Simulation summary

PBE+D3(BJ) run on Na4AgCl5 in Immm finished: calculated smallest direct gap = 3.012 eV
DFT (PBE) run on CuInSSe(11-20) in #160, slab thickness = 6.0 Å finished: calculated smallest direct gap = 0.407 eV [experiment: bulk CuInSSe (I-42d): band gap = 1.25 eV (powder, diffuse reflectance)]
HSEsol run on ordered Sc0.8Al0.2N(010) in #71, slab thickness = 6.6 Å finished: calculated smallest direct gap = 1.486 eV
DFT-LDA run on MgZnO2 in I41/amd, (001) surface, 4.3 Å film finished: calculated smallest direct gap = 2.807 eV [experiment: MgZnO2 (alloy, P63mc): band gap = 4.5 eV (film)]
rev-vdW-DF2 run on Hf2TiS6 in #12 finished: calculated smallest direct gap = 0.434 eV
r²SCAN+rVV10 run on GeTiO3 in #148, 2D sheet, 1-layer finished: calculated smallest direct gap = 2.313 eV
HSE06@PBE run on tetragonal HfO2(100), slab thickness = 3.5 Å finished: calculated smallest direct gap = 5.737 eV [experiment: bulk HfO2 (monoclinic, P21/c): smallest direct gap = 5.61 eV (powder, 300 K, diffuse reflectance)]
revPBE run on Hf2N2S in P63/mmc finished: calculated smallest direct gap = 1.989 eV
vdW-DF-cx run on ZnP2O6 in C2/c, (001) surface, 9.5 Å film finished: calculated smallest direct gap = 2.424 eV
DFT (PBE) run on CdHgZnTe3(010) in #44, slab thickness = 6.9 Å finished: calculated smallest direct gap = 1.149 eV
HSE06@PBE run on SnP2S6 in R3, sheet, 2 layers finished: calculated smallest direct gap = 2.207 eV
DFT (PBEsol) run on akimotoite (MgSiO3) in R-3, (11-20) surface, 9.4 Å film finished: calculated smallest direct gap = 3.797 eV [experiment: bulk MgSiO3 (enstatite, Pbca): band gap = 8.8 eV (300 K, normal-incidence specular reflectance)]
DFT (PBEsol) run on NaMgAs(001) in #129, slab thickness = 7.2 Å finished: calculated smallest direct gap = 1.061 eV
HSE06 hybrid DFT run on BiSbSTe2 in #160, 2D sheet, 1-layer finished: calculated smallest direct gap = 1.305 eV
PBE0@PBE run on Janus SnSSe in #156, 2D sheet, 4L finished: calculated smallest direct gap = 2.184 eV
HSE06@PBE run on 2H-SiC(10-10), 5.4 Å thick hydrogen-passivated film finished: calculated smallest direct gap = 4.557 eV [experiment: bulk SiC (cubic, F-43m): smallest direct gap = 6.0 eV (300 K)]